Calculated properties

LuSF (R-3m, no. 166), shear strain of +2.25% between the [0001] and [11-20] directions by PBEsol+D3 → computed min. direct gap 3.043 eV
AlRbP (C2/m, no. 12), uniaxially strained by -0.8% along [010] by DD-r2SCANH → computed min. direct gap 1.968 eV
Pt2SnSSe5 (P3m1, no. 156), biaxially strained by -3.6% in the (0001) plane by r2SCAN+rVV10 → computed min. direct gap 1.326 eV
C6H12N2S4 (P-1, no. 2) by HSE06+D3 → computed min. direct gap 1.558 eV, optical transition energy (median) 7.285 eV
tetragonal TiCaO3 perovskite, uniaxially strained by -2.25% along [001] by HSE06 → computed min. direct gap 3.830 eV, directional harmonic mean hole mass ⟨1/m_h*⟩⁻¹ 1.718 m_0, ΔE vs. the undeformed cell 6.366 meV atom⁻¹, axial stress under uniaxial loading (tensile positive) -8.069 GPa; vs measured: unstrained TiCaO3 (orthorhombic perovskite, Pnma): smallest direct gap = 3.5 eV (Gamma-Gamma, approximate)
Cu4Mg2SiGeS6Se2 (Cm, no. 8), P = 20 GPa by HSE06 → computed min. direct gap 1.911 eV, directional harmonic mean hole mass ⟨1/m_h*⟩⁻¹ 0.552 m_0
Rb2CsAsO4 (I-42m, no. 121) by optB88-vdW → computed min. direct gap 3.309 eV
Li4BaSb2 (R-3m, no. 166), shear strain of +6.75% between the [0001] and [11-20] directions by PBEsol → computed min. direct gap 1.045 eV
Ca2SrBaS8 (P422, no. 89) by HSE06 → computed min. direct gap 2.329 eV, directional harmonic mean hole mass ⟨1/m_h*⟩⁻¹ 0.492 m_0
GeH3Cl (Cmc2_1, no. 36), P = 4 GPa by DD-r2SCANH → computed min. direct gap 7.285 eV
B-type Sc2O3, P = 1.5 GPa by HSE12s → computed min. direct gap 5.982 eV; vs measured: Sc2O3 (Ia-3) at ambient pressure: band gap = 6.3 eV
Pb5Ge3O8 (Cm, no. 8) by HSE06 → computed min. direct gap 2.692 eV